Simulation summary

Task: estimate the DFT (PBE) result for the (110) surface of BeFeNi2 (P4/mmm) (3.6 Å film).
Answer: electron work function 4.75 eV

Q: What does PBE+D3(BJ) give for a neutral germanium vacancy defect in tetragonal germanium(IV) oxide (in the germanium-rich limit, using a cell of 24 atoms) (remark: doubtful: it includes the strain energy of another functional's geometry)?
A: The E_form is 11.38 eV.

Task: estimate the DFT (PBE) result for N substituting for O (site 3 of 3) in Ta2O5 (Pmmn) (5% N).
Answer: cell length a 3.864 Å, b 13.21 Å, c-axis lattice parameter 3.903 Å, average nearest-neighbor distance at the 2-coordinate dopant site 1.948 Å and ΔV_atom/V_atom 0.460 %

Task: estimate the DFT (r2SCAN) result for a (100) film of TiMoSi2 (about 8 Å thick (on the ordered crystal's own axes), with Zr for the outermost Ti).
Answer: density of states within about 0.2 eV of the Fermi energy 0.576 states/eV per atom

Task: estimate the HSE06@PBE result for an aluminum-for-gallium substitution (6-fold site) in In2Ga2GeO8 (P1, triclinic) (substitution level 1/4).
Answer: calculated widest DOS gap near the Fermi level E_F 3.245 eV and calculated HOMO-LUMO energy gap ΔE_HL 3.245 eV

Q: What does rSCAN give for ordered Hf0.25Zr0.5Ti0.25N (P2/m, monoclinic) (+1.2% biaxial strain in the (001) plane (hexagonal {0001}))?
A: The density of states within about 0.4 eV of the Fermi energy is 0.364 states/eV per atom.

Task: estimate the DFT-LDA result for neutral interstitial hydrogen in GeSi4C (Imm2, orthorhombic) (30-atom host supercell).
Answer: density of states within about 0.4 eV of the Fermi energy 0.130 states/eV per atom

Task: estimate the revPBE result for the (110) surface of rock-salt ScBi (Fm-3m) (10.5 Å film).
Answer: density of states within about 0.2 eV of the Fermi energy 0.388 states/eV per atom

Q: What does DFT (r2SCAN) give for the (110) surface of IrCu (P4/mmm) (3.8 Å film)?
A: The calculated band gap E_g is 0.00 eV.

Task: estimate the DFT (PBE) result for the IrPdSi2 (100) surface (Pmn2_1, orthorhombic) (film 5.2 angstroms in thickness).
Answer: electron work function 4.84 eV

Q: What does DFT (PBE) give for the ordered Ge0.5Si0.5O2 (001) surface (P2_1/c, monoclinic) (film 7.1 angstroms in thickness)?
A: The E_vac − E_CBM is 4.18 eV.

Q: What does LAK give for an iodine-for-selenium substitution (site 2 of 3) in a sheet of ordered W0.5Mo0.5S1.25Se0.75 (x_I = 11.1%) (remark: doubtful)?
A: The ionisation energy is 4.32 eV.

Task: estimate the DFT (PBE) result for a neutral In-on-Al antisite (site 1 of 2) in InGaAl2O6 (R3) (40-atom cell).
Answer: mean outward displacement of first-shell atoms from the defect site 0.171 Å and largest displacement magnitude among host-lattice atoms 0.232 Å

Q: What does DFT (PBEsol) give for the Ti2CrN3 (10-10) surface (P-3m1, trigonal) (film 7.7 angstroms in thickness)?
A: The net magnetization is 0.18 μB/atom.

Q: What does HSE06@PBE give for Pb substituting for Na (site 1 of 4) in Na6Cl5Br (P2/m) (1 in 12)?
A: The calculated widest DOS gap near the Fermi level E_F is 3.861 eV, the calculated HOMO-LUMO energy gap ΔE_HL is 1.376 eV, the M_tot per cell is 1 Bohr magnetons and the maximum local spin moment is 0.211 Bohr magnetons.

Q: What does DFT (PBEsol) give for Al substituting for Pb in BaPbZr2O6 (Pmm2) (1 in 4)?
A: The cell length a is 4.211 Å, the b is 8.307 Å, the c-axis lattice parameter is 4.200 Å, the average nearest-neighbor distance at the 4-coordinate dopant site is 1.824 Å and the ΔV_atom/V_atom is 0.575 %.

Q: What does DFT (PBE) give for neutral interstitial copper in CdI2-type hafnium(IV) selenide (27-atom host supercell)?
A: The calculated widest DOS gap near the Fermi level E_F is 0.324 eV and the calculated HOMO-LUMO energy gap ΔE_HL is 0.000 eV.
Experiment gives undoped HfSe2 (P-3m1) a band gap of 1.1 eV.

Q: What does HSE06@PBE give for the ordered NaCl0.5Br0.5 (11-20) surface (R-3m, rhombohedral) (film 11.9 angstroms in thickness)?
A: The ionisation energy is 6.93 eV.

Task: estimate the DFT (r2SCAN) result for a neutral nitrogen vacancy defect (site 1 of 3) in Zr6CN5 (P-3m1, trigonal) (36-atom host supercell, chemical potentials taken from the elemental phases) (remark: doubtful).
Answer: E_form 3.46 eV

Task: estimate the DFT (PBEsol) result for a neutral gallium vacancy defect in ordered Ga0.5Al0.5N (P3m1, trigonal) (36-atom host supercell) (remark: doubtful: the moment doesn't fit the electron count, so bands are partly filled on this k-mesh).
Answer: M_tot per cell 2.119 Bohr magnetons and maximum local spin moment 0.397 Bohr magnetons

Q: What does DFT (PBE) give for a sheet of 1T-HfS2 (P-3m1) (1 layer)?
A: The ionisation energy is 6.58 eV.

Task: estimate the PET-MAD-S 1.6+D3(BJ) (machine-learned potential) result for In2GaAl2Sb5 (Imm2) (remark: without LO-TO splitting).
Answer: top zone-centre optical mode 315 cm-1

Task: estimate the hybrid DFT (HSE06) result for a sheet of Hf2SnS6.
Answer: calculated widest DOS gap near the Fermi level E_F 1.990 eV and calculated HOMO-LUMO energy gap ΔE_HL 1.990 eV

Task: estimate the DFT (PBE) result for half-Heusler ScNiSb.
Answer: cell length a 6.119 Å
In experiments on it, a = 6.065 Å (MgAgAs type (half-Heusler)).

Q: What does DFT (PBEsol) give for the (100) surface of ZrNiSi2 (Pmn21) (5.8 Å film)?
A: The mean nearest-neighbor separation is 2.428 Å, the vertical distance between the film's topmost and bottommost nuclei is 4.119 Å and the minimum distance between any two atoms is 2.280 Å.

Task: estimate the vdW-DF result for the Al5N3As2 (100) surface (I-4m2, tetragonal) (film 7.1 angstroms in thickness) (remark: doubtful: it includes the strain energy of another functional's geometry).
Answer: surface energy γ 0.95 J/m2

Q: What does DFT (r2SCAN) give for B3Sb2As (Imm2, orthorhombic)?
A: The calculated band gap E_g is 0.84 eV.

Task: estimate the GLLB-SC result for ordered Cd0.75Zn0.25Te0.25S0.25Se0.5 (Cm, monoclinic).
Answer: orientationally averaged effective hole mass (harmonic average) 0.277 m_0

Q: What does DFT (PBE) give for Pb3S2Se (P-3m1, trigonal)?
A: The cell volume per atom is 27.9 Å³ per atom.

Q: What does r2SCAN+rVV10 give for a gallium-for-titanium substitution in TiSnS4 (C2/m, monoclinic) (x_Ga = 25%) (remark: doubtful)?
A: The density of states within about 0.4 eV of the Fermi energy is 0.260 states/eV per atom.

Task: estimate the DFT (PBE) result for the (100) surface of Sc2O3 (C2/m) (16.9 Å film).
Answer: calculated band gap E_g 3.78 eV
As measured, bulk Sc2O3 (Ia-3) has a band gap of 6.3 eV.

Task: estimate the optB88-vdW result for ordered Ga0.25Al0.75Sb0.5As0.5 (Amm2, orthorhombic) (remark: doubtful: it includes the strain energy of another functional's geometry).
Answer: heat of formation -0.36 eV per atom